vdW-DF2 predicts that the neutral Te vacancy in In<sub>2</sub>TeS<sub>4</sub> in I4/m, No. 87 (pure-element reservoirs, 28-atom supercell) (remark: doubtful: it includes the strain energy of another functional's geometry) has a defect formation energy of 1.45 eV. M06-HF predicts that Fe<sub>2</sub>Si<sub>8</sub>As<sub>3</sub>P<sub>5</sub> in P1, No. 1 has an optical transition energy (median) of 8.838 eV. N12 gives the neutral Zn vacancy (4-fold site) in MgLa<sub>2</sub>Zn<sub>3</sub>Al<sub>4</sub> in P-4m2, No. 115 (supercell of 30 atoms) a DOS within ~0.4 eV of E<sub>F</sub> of 0.463 states/eV per atom. r2SCAN meta-GGA predicts that a Re substitutional on W in WAlO<sub>4</sub> in Cmmm, No. 65 (1-in-4 replacement) has a lattice constant a of 6.317 Å, a lattice constant b of 6.644 Å, a cell parameter along the c axis of 2.831 Å, an avg. dopant–NN distance (6 neighbors) of 1.971 Å and a relative change in volume per atom of 0.021 %. r2SCAN meta-GGA gives a Mn substitutional on Cr in Nb<sub>3</sub>Cr in Fm-3m, No. 225 (1-in-8 replacement) a lattice constant a of 6.388 Å, an avg. dopant–NN distance (8 neighbors) of 2.750 Å and a relative change in volume per atom of -0.257 %. DFT-LDA gives a Sn substitutional on Sb in Sc<sub>2</sub>Ti<sub>2</sub>BiSb in I4mm, No. 107 (1-in-5 replacement) a DOS within ~0.4 eV of E<sub>F</sub> of 1.194 states/eV per atom. r²SCAN+SOC gives an Al substitutional on Si (site 1 of 4) in WMoSi<sub>4</sub>C<sub>6</sub> in P3m1, No. 156 (1-in-16 replacement) (remark: doubtful: it includes the strain energy of another functional's geometry) a substitutional energy of 0.34 eV. DFT (PBEsol) gives Sn substituting for Si (site 4 of 4) in Ti3Mo2Si3 in Amm2 (16.7% Sn) a DOS within ~0.4 eV of E<sub>F</sub> of 0.737 states/eV per atom. HSE06 hybrid DFT gives a (100)-oriented ordered AlP<sub>0.5</sub>As<sub>0.5</sub> surface in Pmn2<sub>1</sub>, No. 31 (slab thickness = 5.9 Å) a γ<sub>surf</sub> of 0.86 J m⁻². SevenNet-l3i5 (machine-learned potential) gives Ru<sub>2</sub>Sn<sub>3</sub>Pb in Fmm2, No. 42 a bulk modulus B of 92 GPa. Measurements on bulk PbSe0.5Te0.5 (alloy, Fm-3m) find a band gap of 0.3 eV (300 K, optical gap). HSE06 hybrid DFT gives a (100)-oriented ordered PbSe<sub>0.5</sub>Te<sub>0.5</sub> surface in Pmmn, No. 59 (slab thickness = 13.3 Å) a computed bandgap of 1.13 eV. HSE06 hybrid DFT gives a Br substitutional on O (5-fold site) in Sr2PbO4-type Cd<sub>2</sub>SnO<sub>4</sub> (12.5% Br-doped) a computed maximum bandgap in the neighbourhood of the Fermi energy of 0.321 eV and a computed HOMO-LUMO energy gap ΔE<sub>HL</sub> of 0.000 eV. HISS+SOC gives a film with its surfaces parallel to the (010) planes of LaPTe (approximately 8 Å thick, indexed in the ordered unit cell, with S on the outermost Te sites) an E<sub>vac</sub> − E<sub>CBM</sub> of 3.79 eV. r²SCAN+SOC predicts that the neutral Ar interstitial in TaSe<sub>4</sub> in C2/c, No. 15 (supercell of 30 atoms) has a DOS within ~0.4 eV of E<sub>F</sub> of 0.230 states/eV per atom. HSE06 hybrid DFT gives the (100) surface of WZnAl2 in I-4m2 (9.2 Å film) a computed bandgap of 0.00 eV. r²SCAN+rVV10 gives a neutral Ga-on-Sb antisite (site 3 of 6) in In3Ga5P2Sb6 in Pmm2 (32-atom cell, from the pure elements) (remark: doubtful: it includes the strain energy of another functional's geometry) a defect formation energy of 1.15 eV. TM predicts that the neutral N interstitial in Hf<sub>3</sub>B<sub>2</sub>Bi in P6<sub>3</sub>/mmc, No. 194 (pure-element reservoirs, 36-atom supercell) (remark: doubtful: it includes the strain energy of another functional's geometry) has a defect formation energy of -1.03 eV. r2SCAN meta-GGA predicts that Ba<sub>2</sub>SnAl in Cm, No. 8 has a lattice constant a of 8.019 Å, a lattice constant b of 4.629 Å, a cell parameter along the c axis of 9.822 Å, a crystallographic density D<sub>x</sub> of 3.982 g cm⁻³, an average nearest-neighbor distance of 3.108 Å and a mean bond length at the Al site for 3-fold coordination of 2.776 Å. HSE06 hybrid DFT gives a vanadium substitutional on Cr in Sc<sub>2</sub>CrC<sub>2</sub> in C2/m, No. 12 (1-in-6 replacement) a DOS within ~0.4 eV of E<sub>F</sub> of 0.399 states/eV per atom. HSE06 hybrid DFT predicts that a film with its surfaces parallel to the (001) planes of LaIrGe<sub>2</sub> (thickness ~9 Å, Ni replacing the outermost Ir atoms) has a DOS within ~0.2 eV of E<sub>F</sub> of 0.363 states/eV per atom. HSE12s predicts that the neutral In vacancy in Ag<sub>4</sub>CuIn in P3m1, No. 156 (supercell of 24 atoms) has a DOS within ~0.4 eV of E<sub>F</sub> of 0.263 states/eV per atom. DFT (PBEsol) predicts that IrCo<sub>2</sub>Al in P4/mmm, No. 123 (remark: without LO-TO splitting) has a highest phonon wavenumber at q = 0 (without LO–TO splitting) of 315 cm-1. HSE06 hybrid DFT predicts that Sc<sub>5</sub>IrPt<sub>4</sub> in P4/mmm, No. 123 has a DOS within ~0.2 eV of E<sub>F</sub> of 0.425 states/eV per atom. revPBE0 gives CaMg<sub>2</sub>Hg<sub>3</sub>O<sub>6</sub> in C2/m, No. 12 a Hill-averaged shear modulus G<sub>H</sub> of 27.40 GPa, a modulus of elasticity (Hill average) of 74.19 GPa, an ω<sub>max</sub>(Γ) of the simulation cell of 680.8 cm-1, a MgHgO<sub>2</sub>–CaHgO<sub>2</sub> mixing energy (R-3m endmembers as reference) of 17.00 meV atom⁻¹, a VRH Poisson's ratio of 0.354 and an aggregate compressional wave velocity V<sub>P</sub> of 4.085 km/s. revTPSS gives a freestanding sheet of FeC<sub>6</sub>Sn<sub>2</sub>N<sub>6</sub> in P-3, No. 147 (number of layers: 2) an electron effective mass of 2.50 m_e. r2SCAN meta-GGA gives the neutral Cd vacancy (site 5 of 6) in MgCd<sub>3</sub>S<sub>3</sub>Te in Cm, No. 8 (pure-element reservoirs, 32-atom supercell) a defect formation energy of 3.70 eV. DFT (PBEsol) gives Fe5PtPd4 in P4/mmm a C<sub>13</sub> of 151.4 GPa, a C<sub>33</sub> of 307.1 GPa, a C<sub>44</sub> of 120.1 GPa, a maximum local spin moment of 2.959 Bohr magnetons, a VRH Poisson's ratio of 0.295 and an aggregate compressional wave velocity V<sub>P</sub> of 5.413 km/s. r2SCAN meta-GGA gives a (101)-oriented Nb<sub>2</sub>MoGa<sub>2</sub> surface in P4/mbm, No. 127 (slab thickness = 7.8 Å) a γ<sub>surf</sub> of 2.42 J m⁻². rev-vdW-DF2 predicts that the neutral Pd vacancy in Ca<sub>2</sub>PdCuAl<sub>4</sub> in Amm2, No. 38 (pure-element reservoirs, 32-atom supercell) (remark: doubtful: it includes the strain energy of another functional's geometry) has a defect formation energy of 2.64 eV. PET-OMAD-S (machine-learned potential) predicts that Cu<sub>3</sub>GaAl<sub>2</sub>Se<sub>6</sub> in C2, No. 5 has a bulk modulus B of 69 GPa. DFT (PBEsol) gives RbGd<sub>2</sub>CuS<sub>4</sub> in Cmcm, No. 63 a maximum local spin moment of 6.900 Bohr magnetons. DFT (PBEsol) gives neutral Sc on the Ba site in BaScB<sub>2</sub>O<sub>6</sub> in R-3, No. 148 (supercell of 40 atoms) a DOS within ~0.4 eV of E<sub>F</sub> of 0.518 states/eV per atom.